First-principles data

[PBEsol] WMoIn2As2 (C2/m): calculated band gap Eg = 0.00 eV
[PBE] AuGa2 (Fm-3m), (111) surface, 10.5 Å film: calculated band gap Eg = 0.00 eV [experiment: bulk AuGa2 (CaF2 type, Fm-3m): band gap 0 eV (a metal, no gap)]
[SCAN] SrCu2B2O6 (I4/mcm) (remark: not the ground state): calculated band gap Eg = 1.27 eV
[HSE06@PBE] stishovite (silicon dioxide), (100) face, 12.6 Å thick: calculated band gap Eg = 6.68 eV [experiment: bulk SiO2 (P42/mnm): optical gap 8.75 eV (single crystal, 290 K, optical absorption threshold)]
[optB88-vdW] ordered Sn0.2Si0.8C (Cm): calculated band gap Eg = 1.20 eV
[vdW-DF-C09] VOClBr (Imm2), sheet, 3 layers thick: calculated band gap Eg = 0.00 eV
[HSEsol] chalcopyrite AgInSe2 (I-42d), (110) surface, 4.3 Å film: calculated band gap Eg = 2.78 eV [experiment: bulk AgInSe2 (chalcopyrite, I-42d): band gap 1.24 eV (300 K)]
[HSE06@PBE] MgZn2S2Se (P3m1), (11-20) face, 5.9 Å thick: calculated band gap Eg = 3.49 eV
[HSE06] rutile titania (P42/mnm), (101) face, 10.0 Å thick: calculated band gap Eg = 3.63 eV [experiment: bulk TiO2 (rutile, P42/mnm): band gap 3.0 eV (direct)]
[PBE+D3(BJ)] ordered Sn0.5Ge0.5Se2 (C2/m), sheet, 1 monolayer: calculated band gap Eg = 0.24 eV
[HSE06@PBE] ordered InSe0.5S0.5 (R3m): calculated band gap Eg = 1.01 eV
[PBEsol] HfSn2SiO8 (P-1): calculated band gap Eg = 2.14 eV
[PBE0@PBE] magnesia, (110) face, 17.9 Å thick: calculated band gap Eg = 4.47 eV [experiment: bulk MgO (rock salt, Fm-3m): band gap 7.83 eV]
[r²SCAN] ordered PbS0.5Se0.5 (P4/mmm): calculated band gap Eg = 0.56 eV [experiment: PbS0.5Se0.5 (alloy, Fm-3m): band gap 0.33 eV (300 K)]
[HSEsol] cobalt dichloride (P-3m1), sheet, 1 monolayer: calculated band gap Eg = 3.82 eV [experiment: CoCl2 (R-3m): band gap 3.9 eV (film, 1 layer, scanning tunnelling spectroscopy at low temperature)]
[HSEsol] Cr2SbTe (P-6m2): calculated band gap Eg = 0.00 eV
[LDA] PbCaZr2O6 (I-42m): calculated band gap Eg = 3.27 eV
[PBE] ordered Sc0.5Ga0.5N (R-3m), (11-20) face, 7.7 Å thick: calculated band gap Eg = 0.81 eV
[PBE] half-Heusler LiZnAs (F-43m): calculated band gap Eg = 0.54 eV [experiment: band gap 1.5 eV (direct)]
[PBEsol] ordered InSe0.75S0.25 (Pm): calculated band gap Eg = 0.38 eV
[RPBE] Hg2Mg3S4Se (R3m), (11-20) face, 8.2 Å thick: calculated band gap Eg = 1.72 eV
[rev-vdW-DF2] ReAg2Cl6 (R-3): calculated band gap Eg = 0.50 eV
[HSE06] ordered Sc0.5Al0.5N (P4/mmm), (110) face, 8.5 Å thick: calculated band gap Eg = 2.55 eV
[LDA] ordered CuS0.5Te0.5 (P4mm), sheet, 3 layers thick: calculated band gap Eg = 0.00 eV
[PBE] In3AlGa2P3As3 (P31m), (10-10) face, 18.5 Å thick: calculated band gap Eg = 0.69 eV
[PBE0@PBE] wurtzite CdS (P63mc), (11-20) surface, 4.2 Å film: calculated band gap Eg = 3.98 eV [experiment: bulk CdS (P63mc): band gap 2.4 eV (295 K)]
[HSE06@PBE] ordered Hf0.5Zr0.5O2 (Pmmn), (100) face, 5.4 Å thick: calculated band gap Eg = 4.32 eV
[PBE+U] cubic SrZrO3 (Pm-3m): calculated band gap Eg = 3.22 eV
[PBE] soda ash (C2/m): calculated band gap Eg = 3.86 eV
[PBEsol] NiAs-type CrTe (P63/mmc), (10-10) surface, 7.0 Å film: calculated band gap Eg = 0.00 eV [experiment: bulk CrTe (B8_1 (NiAs type), P63/mmc): band gap 0 eV (metallic, no gap)]
[r²SCAN+SOC] 1T-TiSSe: calculated band gap Eg = 0.00 eV
[GW (G0W0@PBE)] ZrSnO4 (P21/c): calculated band gap Eg = 4.30 eV